When luzonite-type As₄GaIn₃ (P4̄3m, cubic) is calculated with PET-MAD-S 1.6 (machine-learned potential), the cell volume per atom is 27 Å3/atom. We ran LDA on TaAs (tantalum monoarsenide) (I4₁md, tetragonal) and found that its cell volume per atom is 17 Å3/atom. When CoFeNiPd (Pmmm, orthorhombic) is calculated with SevenNet-0 (machine-learned potential), the lowest ω_opt(Γ) (< 0 if imaginary) is 103.4 1/cm. When CaF₂ (calcium difluoride) (P4₂/mnm, tetragonal) is calculated with PBE+D3(BJ), the cell volume per atom is 16 Å3/atom. In experiments on CaF2 (Fm-3m), the volume is 13.59 Å³/atom (298 K, diffraction). We ran PET-OMat-S (machine-learned potential) on GeNi₄Si (Pmc2₁, orthorhombic) (under biaxial strain of -2.4% in the (100) plane) and found that its strain energy is 10.38 meV atom⁻¹ and its mean biaxial stress (tension positive) is -6.357 GPa. When 2H-carborundum (shear strain of +3.38% between the [0001] and [11̄00] directions) is calculated with SCAN, the strain energy is 6.100 meV atom⁻¹ and the τ is 5.575 GPa. When O₈Si₃Sn (P3, trigonal) (under 1.5 GPa pressure) is calculated with PBE, the CBM effective mass is 0.75 m_e. When HgPbTe₂ (P3m1, trigonal) is calculated with PBE+D3, the formation energy per atom is -0.2 eV per atom. When SbFeNAs (R3m) is calculated with PBE+D3(BJ) (remark: doubtful), the cell volume per atom is 15 Å3/atom. We ran PBE+U on Ba₂CrO₆S (I4/mmm, tetragonal) and found that its net spin moment is 0.4 μB per atom. When GeO₂Pb (P4/nmm, tetragonal) is calculated with LDA, the hole effective mass (harmonic mean over directions) is 1.256 m_e. We ran PBEsol on elpasolite cesium sodium indium chloride (+1.6% (001) biaxial strain, out-of-plane dimension fixed) and found that its mean NN distance is 2.788 angstrom, its smallest first-neighbour distance of chlorine is 2.515 angstrom and its longest Cl bond length in the first coordination shell is 2.802 angstrom.